SevenNet-l3i5 (machine-learned potential) predicts that 1T-platinum ditelluride has a volume of 26.1 Å³/atom. In experiments on it, the volume is 24.43 Å³/atom (diffraction).

MS2 predicts that ordered Mg₀.₇₅Hg₀.₂₅Se₀.₅Te₀.₅ (P3m1) has a calculated band gap of 0.93 eV.

r2SCAN meta-GGA predicts that Bi1 Cu3 Te4 (C2/m) (remark: without LO-TO splitting) has a top optical phonon of 209 cm-1.

WC gives Cs1 Hg1 Na1 Se2 (I-4m2) an elastic constant C13 of 12.66 GPa, an elastic constant C33 of 28.45 GPa, an elastic constant C44 of 9.62 GPa, a Poisson's ratio (Hill average) of 0.263, a longitudinal speed of sound in a polycrystal of 2.553 km/s and a transverse speed of sound in a polycrystal of 1.449 km/s.

DFT (PBEsol) gives Ta2V2Si4SbP3 (I4mm) a volume of 14.7 Å³/atom.

DFT (PBEsol) gives ScRhCu2 (P4/mmm) a resistivity times mean free path, ρλ (in the basal plane) of 26.26 10⁻¹⁶ Ω m², a resistivity times mean free path, ρλ (along c) of 32.54 10⁻¹⁶ Ω m², a Poisson's ratio (Hill average) of 0.317, a longitudinal speed of sound in a polycrystal of 5.393 km/s, a transverse speed of sound in a polycrystal of 2.790 km/s and an elastic Debye temperature of 388.9 K.

LAK predicts that Ir2 Nb3 Zr3 (Pmm2) (using the Ti₃Nb₃Ir₂ cell parameters) has a density of states within about 0.2 eV of the Fermi level of 0.694 states/eV per atom.

r2SCAN meta-GGA gives ordered InTe₀.₅S₀.₅ (Pmn2₁) a longest distance from S to its first shell of neighbours of 2.605 Å.

HISS gives B1 yttrium nitride (biaxial ε_∥ = +1%, (001) plane) (remark: without LO-TO splitting) a top optical phonon of 267 cm-1.

r²SCAN+D3(BJ) predicts that S2 Se4 Sn2 Ti1 (P-3m1) ((0001) plane strained biaxially by +3%, remaining dimensions unchanged) has a lowest optical phonon at the zone centre (negative if imaginary) of -119.9 cm⁻¹.

DFT (PBEsol) gives ordered K₀.₅Na₀.₅CaFBr₂ (Amm2) a volume of 26.7 Å³/atom.

DD-r²SCANH gives ordered Mg₀.₅Cd₀.₂₅Zn₀.₂₅Se (Cm) a calculated band gap of 3.24 eV.

DFT (PBEsol) predicts that Mg5ZnSe (P4/mmm) has a calculated band gap of 0.00 eV.

DFT-LDA gives Al1 Cu2 Mg8 Zn1 (P422) (uniaxial [001] strain of +1%) a density of states within about 0.4 eV of the Fermi level of 0.367 states/eV per atom, an energy relative to the unstrained cell of 0.239 meV/atom and a uniaxial stress, positive in tension of 0.618 GPa.

LDA+SOC predicts that ZrSnSe3Te (P3m1) (on the lattice of ZrPtSe3Te) has a density of states within about 0.2 eV of the Fermi level of 0.245 states/eV per atom.

r2SCAN meta-GGA predicts that C1 Pb1 Si4 (Imm2) (-3.6% strain along [010], no Poisson relaxation) has a mean distance to the nearest neighbour of 2.185 Å.

HSE06 hybrid DFT gives Ca2CuGa (Fm-3m) a bulk modulus of 38 GPa.

DFT (PBEsol) gives ZrCuSiAs-type CeCuOSe (P4/nmm) (using the CeCuOTe cell parameters) a lowest optical phonon at the zone centre (negative if imaginary) of 38.74 cm⁻¹.

BLYP predicts that Ni5 Ti1 (Cmmm) (uniaxial [001] strain of -3%) has a density of states within about 0.2 eV of the Fermi level of 1.094 states/eV per atom, an energy relative to the unstrained cell of 4.049 meV/atom and a uniaxial stress, positive in tension of -3.559 GPa.

DFT (PBEsol) predicts that potassium hexafluorogermanate (K₂GeF₆) (Fm-3m) has a mean electron mass of 0.68 m_e.

DFT-LDA predicts that Sr2AsCl (R-3m) has a hole mass (harmonic mean over directions) of 0.513 m_e.

r2SCAN meta-GGA gives CdZn4Se5 (R3m) (-1.5% biaxial strain in the (0001) plane) a volume of 23.4 Å³/atom.

r²SCAN+rVV10 gives I6 Pb2 V1 (C2/m) (using the VSn₂I₆ cell parameters) a net moment of 0.33 μB/atom.

DFT (PBEsol) gives Cs1 Nb1 Rb2 Se3 Te1 (Cm) a mean electron mass of 1.16 m_e.

HSE06 hybrid DFT predicts that K1 Lu1 Te2 (R-3m) has a calculated smallest direct gap of 3.052 eV and a hole mass (harmonic mean over directions) of 0.305 m_e.

rVV10 predicts that F2 O3 Te2 (P-1) (biaxial ε_∥ = +2%, (001) plane) has a calculated smallest direct gap of 3.200 eV.

WC gives Ba1 In2 Te4 (P4/nbm) a volume of 36.6 Å³/atom.

r2SCAN meta-GGA predicts that MnFeCo2Ni6 (Pm) has a net moment of 1.42 μB/atom.

HSE06+D3(BJ) predicts that ordered TaSnS₃.₅Se₀.₅ (P3m1) (uniaxial [11-20] strain of -0.75%) has a calculated band gap of 0.00 eV.

mTASK gives Ca2 Co3 Fe1 P2 Si2 (C2) ((001) plane strained biaxially by +2.4%, remaining dimensions unchanged) a density of states within about 0.2 eV of the Fermi level of 0.431 states/eV per atom.

HSE06 hybrid DFT gives Al5 Mg1 (P-6m2) an energy of formation of 0.06 eV/atom.

SevenNet-0 (machine-learned potential) gives ordered Ba₀.₂₅Sr₀.₇₅O (Pm-3m) (remark: without LO-TO splitting) a top optical phonon of 274 cm-1.